First-principles data

Sc2GeO5 (C2/c, No. 15), +2% uniaxial strain along [010], other dimensions held / r²SCAN / static k value 12
LuAgSe2 (P-421m, No. 113) / GGA-PBEsol (remark: doubtful) / static k value 19
ferruccite (NaBF4) (Cmcm, No. 63), +2.4% uniaxial strain along [001] / GGA-PBEsol / static k value 5
α-Li3N, +1.2% biaxial strain in the (0001) plane / GGA-PBEsol (remark: doubtful) / static k value 11 [measured: unstrained Li3N (P6/mmm): static permittivity = 10.5 (in the basal plane, infrared reflectivity)]
rutile GeO2, +1% uniaxial strain along [100] / GGA-PBEsol / static k value 14 [measured: unstrained GeO2 (P42/mnm): static permittivity = 14.5 (single crystal, in the basal plane, infrared reflectance)]
AgAlGeSe4 (I-4, No. 82) / GGA-PBEsol / static k value 11
Na4SeO5 (I4) / GGA-PBEsol / static k value 7
AuScO2 (R-3m, No. 166) / GGA-PBEsol / static k value 15
Mg3Al2P4 (C2/c, No. 15) / GGA-PBEsol / static k value 20
Mg2Lu2O5 (P63/mmc, No. 194) / GGA-PBEsol / static k value 16
GeSiO4 (I41md), -3% biaxial strain in the (001) plane / GGA-PBEsol / static k value 12
Ag3VSSe3 (R3m) / GGA-PBEsol (remark: doubtful) / static k value 7
Na2MgSnSSe3 (Cm, No. 8) / GGA-PBEsol (remark: doubtful) / static k value 7
RbLaSe2 (R-3m) / GGA-PBEsol / static k value 12
NaIBr2 (R-3m, No. 166) / GGA-PBEsol (remark: doubtful) / static k value 8
SbGaO2S (P4mm, No. 99) / GGA-PBEsol / static k value 88